## Ba$_{3}$C (space group No. 67)
HSE results
mean atomic volume: 44.2 Å³/atom

## Hf$_{2}$Al (space group No. 139)
RPA@r²SCAN results
formation energy per atom: -0.25 eV per atom

## ordered WSe$_{0.25}$Te$_{1.75}$ (space group No. 6), +0.8% [100] uniaxial strain
r²SCAN+rVV10 results
E$_{strain}$: 0.660 meV atom⁻¹
uniaxial stress (+ tensile, − compressive): 1.058 GPa

## CaAuBi (space group No. 194), under an applied pressure of 8 GPa
BEEF-vdW results
remark: doubtful: it relaxed to a cell whose proportions differ from the given one's by over 8%
mean atomic volume: 24.1 Å³/atom
measured: CaAuBi (F-43m) at ambient pressure: volume 26.80 Å³/atom (diffraction)